Calculated properties

CuNi$_2$IO$_6$ [R3, No. 146] by vdW-DF2 (remark: doubtful: the cells may be in different spin or electronic states, so their differences needn't come from the stated change) => largest spin moment on one atom 1.312 μB
Hf2V3Rh [R-3m], -0.5% biaxial strain in the (0001) plane by r²SCAN+SOC => density of states within about 0.2 eV of the Fermi level 0.595 states/eV per atom, energy relative to the unstrained cell 0.678 meV/atom, mean in-plane stress, positive in tension -1.229 GPa
BaSiO3 [P212121], +2.4% biaxial strain in the (001) plane, other dimensions held by HSE06 => calculated band gap 6.2 eV
Pb4SnSe2Te3 [Imm2] by GFN1-xTB (tight binding) => volume 28 Å³ per atom
Na2MnSnSe4 [I-4], +2.4% uniaxial strain along [001] by PBEsol+DMFT => largest lasting moment of a d shell in the paramagnet 4.740 μB, largest instantaneous moment of a d shell 4.768 μB
MgMnSe2 [P-4m2] by TPSSh => largest spin moment on one atom 4.431 μB
strontium squarate (SrC$_4$O$_4$) [I4$_1$/amd, No. 141] by r2SCAN => volume 15 Å³ per atom
ordered In$_{0.5}$Al$_{0.5}$N [P$\bar{3}$m1, No. 164] by r2SCAN => hole mass (harmonic mean over directions) 0.960 m_e
Pb$_2$SiGe$_2$ [Cm, No. 8], uniaxial strain ε = +1% along [100] by r2SCAN => energy relative to the unstrained cell 0.602 meV/atom, uniaxial stress, positive in tension 0.755 GPa
Pb$_4$Sn$_3$S$_6$Se [Cm, No. 8] by PBEsol => lattice constant a 13.76 Å, lattice constant b 4.144 Å, lattice constant c 12.44 Å, density 6.851 g/cm³, mean distance to the nearest neighbour 2.867 Å, β of the conventional cell 95.89 °
delafossite silver indium oxide, under biaxial strain of -3% in the (11$\bar{2}$0) plane by PBEsol (remark: doubtful) => hole mass (harmonic mean over directions) 0.772 m_e
C$_{10}$H$_2$I$_2$O$_2$S$_2$ [P2$_1$/c, No. 14], at 1.5 GPa by r²SCAN+D4 => volume 15 Å³ per atom [expt.: C10H2I2O2S2 (P21/c) at ambient pressure: volume 16.37 Å³/atom (93 K, diffraction)]
CrCo3 [I4/mmm], +1% biaxial strain in the (001) plane by MVS (remark: doubtful) => density of states within about 0.2 eV of the Fermi level 1.032 states/eV per atom, mean Fermi velocity 3.128 10⁵ m/s, spin polarisation near the Fermi level -66.02 %, largest spin moment on one atom 2.708 μB
Cs3RhF6 [C2/m], +1% uniaxial strain along [010] by PBEsol => volume 21 Å³ per atom
ScZr$_4$In [Cmmm, No. 65] by PET-MAD-S 1.6 (machine-learned potential) => volume 23 Å³ per atom
Lu$_3$ZrAs$_4$ [Cmmm, No. 65] by HSE06 => volume 22 Å³ per atom